DFT-HSE06 gives Pb substituting for Ag in SrLa2Ag2Al7 in C2/m (1 in 6) a substitution energy of 0.69 eV. DFT-r2SCAN gives BaCuO7Si2Sr in P21 a net moment of 0.08 μB/atom. DFT-r2SCAN predicts that AgCaGaMgSe4 in I-4 has a mean electron mass of 0.20 m_e. DFT-r2SCAN predicts that open-framework silicon (Si24) has a volume of 21.7 Å³/atom. Experiment gives Si (Fd-3m) a volume of 20.02 Å³/atom (298 K, diffraction). DFT (LDA) predicts that the (11-20) surface of CdZn3S4 in R3m (5.8 Å film) has an ionization energy of 6.17 eV. SOGGA gives a (010) film of AuSn4 (about 12 Å thick, with Sb for the outermost Sn) (remark: doubtful) a density of states within about 0.2 eV of the Fermi level of 0.674 states/eV per atom. EAM (force field) predicts that Au3Cu2 in I4/mmm has a lowest optical phonon at the zone centre (negative if imaginary) of 58.42 cm⁻¹. HSE03 predicts that B4Co4Fe3Ni in Amm2 has a density of states within about 0.4 eV of the Fermi level of 0.335 states/eV per atom, a spin polarisation near the Fermi level of -32.29 % and a largest spin moment on one atom of 2.882 μB. DFT-r2SCAN predicts that AgZnZr4 in P4/mmm has a volume of 20.8 Å³/atom. DFT-HSE06 gives the (001) surface of Mg5In6Al in Immm (13.6 Å film) a density of states within about 0.2 eV of the Fermi level of 0.371 states/eV per atom. DFT-PBEsol gives Au3Pt in P-6m2 a volume of 16.5 Å³/atom. DFT-PBEsol predicts that Se substituting for S in Pd2AgS3 in P-3m1 (1 in 18) has a substitution energy of 0.10 eV. DFT-HSE06 predicts that Lu at the La position in AuInLaSr in F-43m (1 in every 8 substituted) has a density of states within about 0.4 eV of the Fermi level of 0.558 states/eV per atom. DFT-PBEsol gives the plutonium oxyfluoride(100) surface in P4/nmm (7.8 Å thick film) a largest spin moment on one atom of 4.205 μB. PET-MAD-S 1.6 (machine-learned potential) gives BeCN2 in I-4m2 an elastic constant C44 of 1.27 GPa and a Poisson's ratio (Hill average) of 0.408. DFT-HSE06 gives Na at the Zr position in Al3Au2Hf2IrZr in Amm2 (1 in every 4 substituted) a density of states within about 0.4 eV of the Fermi level of 0.402 states/eV per atom. DFT-r2SCAN gives the AgCaSr(100) surface in I4mm (9.5 Å thick film) a surface energy of 0.65 J/m2. DFT-PBEsol predicts that Ni2CoCu5Al8 in Amm2 has a density of states within about 0.4 eV of the Fermi level of 0.250 states/eV per atom and an energy of mixing from NiCu3Al4 and NiCo3Al4 in the Cmmm structure of -18.62 meV/atom. DD-RSH-CAM gives Lu2NbO8V in I-4m2 a theoretical band gap of 6.55 eV. DFT-HSE06 gives the AsC2Hf4Se(11-20) surface in P-6m2 (5.1 Å thick film) a work function of 3.67 eV. DFT-HSE06 gives a neutral vacant P site (site 1 of 3) in ordered InP0.375As0.5Sb0.125 in R3m (calculated in a cell of 48 atoms) (remark: doubtful) a net spin moment of the cell of 0.069 μB and a largest spin moment on one atom of 0.043 μB. DFT-r2SCAN predicts that Ta at the Ir position in IrMoO5 in Amm2 (1 in every 4 substituted) (remark: doubtful: the cell isn't fully relaxed) has a substitution energy of -7.87 eV. PET-OMat-S (machine-learned potential) predicts that Ag2Ga2SSe3 in P1 has a volume of 24.8 Å³/atom. DFT-r2SCAN gives a neutral vacant Se site in Cl2Co3O10Se4 in C2/m (calculated in a cell of 38 atoms) a mean outward shift of the defect site's first shell of neighbours of -0.052 Å and a largest shift of a host atom of 1.451 Å. DFT-HSE06 gives Ti10SiGe in C2/m a density of states within about 0.4 eV of the Fermi level of 0.721 states/eV per atom. DFT (LDA) gives ordered In0.25Al0.75P in Pmm2 a volume of 21.1 Å³/atom. MGGAC predicts that the FeHf4(100) surface in I4/m (11.5 Å thick film) has a net moment of 0.11 μB/atom. DFT-r2SCAN predicts that a neutral vacant Ni site in AlCuNbNi in F-43m (supercell size: 32 atoms, reference: pure elements) has a defect formation energy of 1.60 eV. rev-vdW-DF2 predicts that the (101) surface of Sc2HfRu3 in P4/mmm (12.1 Å film) has a work function of 3.81 eV. r²SCAN+rVV10 gives a neutral vacant Zr site in Cu2In2NiRhZr2 in P-4m2 (supercell size: 32 atoms, reference: pure elements) a defect formation energy of 1.96 eV. DFT-HSE06 gives Si at the P position (site 2 of 2) in O8P2W in C2/m (1 in every 8 substituted) (remark: doubtful: it includes the strain energy of another functional's geometry) a substitution energy of 0.55 eV. DFT-r2SCAN predicts that the Au2BiIn2(100) surface in Cmc21 (8.6 Å thick film) has a surface energy of 0.59 J/m2.